DFT results

compound	space group	case	method	remark	bulk modulus [GPa]	experimental value
wurtzite AlSb	-	-	DFT-PBEsol	-	54	AlSb (zincblende, F-43m): bulk modulus = 57 GPa (EDXD)
TaWMoP3	P3m1	-	DFT (r2SCAN)	-	229	-
GaAl2BN4	I-42m	-	PET-MAD-S 1.6+D3(BJ) (machine-learned potential)	-	228	-
FeB-type TiSi	Pnma	-	DFT-PBEsol	-	156	-
CaGaGeH	P3m1	-	PET-OMAD-S (machine-learned potential)	-	54	-
c-BN	-	-	DFT-PBE	-	374	bulk modulus = 387 GPa (zincblende, X-ray diffraction under pressure)
AlB2-type ZrB₂	P6/mmm	under an applied pressure of 10 GPa	DFT (LDA)	-	299	ZrB2 (P6/mmm) at ambient pressure: bulk modulus = 240.1 GPa (single crystal, 300 K, rectangular parallelepiped resonance)
WMo	P4/nmm	-	PET-OMAD-S (machine-learned potential)	-	278	-
GaAl₂N₃	I4/mmm	biaxially strained by -0.75% in the (100) plane	DFT-PBEsol	-	267	-
RuNiSi₄	P4/mmm	-	MACE-MPA-0 (machine-learned potential)	doubtful: it relaxed to a cell whose proportions differ from the given one's by over 8%	168	-
wurtzite AlP	P63mc	-	DFT-PBEsol	-	87	AlP (F-43m): bulk modulus = 95 GPa
Ta₃Mo	Fm-3m	-	PET-OMAD-S (machine-learned potential)	-	194	-
KYS₂	R-3m	biaxially strained by +0.75% in the (0001) plane	DFT-PBEsol	-	45	-
InGaN₂	P3m1	biaxially strained by -1% in the (0001) plane	DFT-PBEsol	-	164	-
NiAs-type PtSn	P63/mmc	-	DFT-PBEsol	-	147	-
hexagonal diamond Si	-	biaxially strained by +2% in the (0001) plane	DFT-PBEsol	-	81	unstrained Si (Fd-3m): bulk modulus = 99 GPa (experimental reference value)
SrPb3Se4	Pm-3m	-	PET-OMAD-S (machine-learned potential)	-	47	-
Heusler NbRu₂Al	-	under an applied pressure of 12 GPa	PET-OMAD-S (machine-learned potential)	-	283	-
IrCu	P4/mmm	-	DFT (r2SCAN)	-	252	-
RuMo₃N₄	P-6m2	-	MACE-MPA-0 (machine-learned potential)	-	352	-
AlB2-type NbB₂	P6/mmm	-	DFT-PBEsol	-	302	-
nickeline (NiAs)	P63/mmc	-	DFT-PBEsol	-	154	-
L12 AuCu3	Pm-3m	at 8 GPa	DFT-PBEsol	-	215	AuCu3 (Pm-3m) at ambient pressure: bulk modulus = 152 GPa
ZrScRu₂	P4/mmm	-	PET-OMAD-S (machine-learned potential)	-	163	-
Mg₂TiSiO₆	R3	-	DFT (LDA)	-	198	-
otavite (CdCO3)	R-3c	-	DFT-PBEsol	-	103	bulk modulus = 98 GPa (powder, 295 K, X-ray P-V data to 7.3 GPa)
InAl₂N₃	P3m1	biaxially strained by -3% in the (0001) plane	DFT-PBEsol	-	206	-
TaW2Nb	F-43m	-	DFT-PBEsol	-	257	-
MgTe	F-43m	-	DFT-PBEsol	-	36	-
SnSi₃	P-4m2	-	DFT-PBEsol	-	76	-
Ta3TiC4	P4/mmm	-	PET-OMAD-S (machine-learned potential)	-	295	-
MgZnSe₂	R-3m	-2.4% strain applied along the [0001] axis	DFT-PBEsol	-	77	-